r2SCAN+rVV10 gives GaGeAsSe (P3̄m1, No. 164) a ΔHf of -0.4 eV per atom.
GGA-PBE gives BaLu₂S₂I₄ (C2/m, No. 12) a density of 5.07 g/cc, an energy above the convex hull of competing phases of 130 meV atom⁻¹ and a cohesive energy of 4.05 eV per atom.
HSE predicts that Na₄CaP₂ (R3̄m, No. 166) has a theoretical energy band gap of 1.6 eV.
GGA-PBE gives HoSbTe (P4/nmm, No. 129) a density of 8.17 g/cc, an energy above the convex hull of competing phases of -45 meV atom⁻¹ and a D(EF) of 0.26 per eV per atom.
r2SCAN+D4 predicts that LiNb₂Te₄ (P3̄m1, No. 164) has a density of 6.68 g/cc and a D(EF) of 0.552 per eV per atom.
Measurements on Gd2WO6 (C2/c) find a formation enthalpy of -2824 kJ/mol. r²SCAN gives Gd₂WO₆ (Ccce, No. 68) a ΔHf of -3.2 eV per atom.
As measured, BP (F-43m) has a volume of 11.68 Å³/atom (diffraction). HSE gives zinc-blende BP (F-43m) a mean atomic volume of 12 A^3/atom.
r2SCAN+U gives FeThI₅Br (Cc, No. 9) (remark: the magnetic order is undecided) a largest site-resolved magnetic moment of 3.66 μ_B, a spontaneous magnetization of 0.14 T and a magnetic energy difference ΔE = E_other − EFM (lowest-energy other order) of 0.0 meV per magnetic atom.
r²SCAN gives LuMg2Cr3S8 (R-3m) a net spin moment of 0.0 μB per atom.
r2SCAN+rVV10 gives GdTh₂OsSb₂ (P6₃/mmc, No. 194) a theoretical energy band gap of 0.0 eV.
r2SCAN+D4 gives VBr₅ (Pmmn, No. 59) a net spin moment of 0.0 μB per atom.
r2SCAN+rVV10 predicts that BiAl4Se5 (Pmm2) (gap: HSE06, wavelength: 589, thickness: 500) has a theoretical Kane energy parameter of the lowest vertical band-to-band transition of 0.01 eV.
r2SCAN+rVV10 gives Ag₂UCl₆ (P321, No. 150) a largest site-resolved magnetic moment of 1.90 μ_B, a spontaneous magnetization of 0.00 T and a magnetic energy difference ΔE = E_other − EFM (lowest-energy other order) of -1.3 meV per magnetic atom.
r2SCAN+rVV10 predicts that Na₂ThSnSe₄ (P2/m, No. 10) has a density of 5.47 g/cc, an energy above the convex hull of competing phases of 32 meV atom⁻¹ and a cohesive energy of 4.27 eV per atom.
r²SCAN gives NaLu₂NbO₆ (Pnnm, No. 58) a density of 6.98 g/cc, an energy above the convex hull of competing phases of 45 meV atom⁻¹ and a cohesive energy of 6.58 eV per atom.
r²SCAN gives Sr₃Zr₂O₇ (Cmc2₁, No. 36) a net spin moment of 0.0 μB per atom.